Computed values

We ran LDA on ordered Hg$_{0.25}$Zn$_{0.75}$Se [I-42m] and found that its volume is 23 Å³ per atom.
We ran r2SCAN on zircon (ZrSiO$_4$) (+1% (110) biaxial strain) and found that its volume is 11 Å³ per atom. Experimentally, unstrained ZrSiO4 (I41/amd) has a volume of 10.90 Å³/atom (diffraction).
We ran PET-OMat-S (machine-learned potential) on Al$_8$N$_2$P$_4$SbAs [Fmm2] (+1.5% axial strain in the [001] direction) and found that its volume is 19 Å³ per atom.
We ran r2SCAN on Ti$_2$AlSi$_2$ [Immm] and found that its volume is 15 Å³ per atom.
When MnFe [P4/mmm] is calculated with PBEsol (remark: doubtful), the volume is 10 Å³ per atom.
When Hf$_2$RhAu$_3$ [P4mm] is calculated with PBEsol, the volume is 18 Å³ per atom.
When RbKPb2Bi2 [P3m1] is calculated with PET-MAD-S 1.6 (machine-learned potential), the volume is 41 Å³ per atom.
When HfAlGe [Cmcm] (+0.75% (001) biaxial strain) is calculated with PET-OMat-S (machine-learned potential), the volume is 18 Å³ per atom.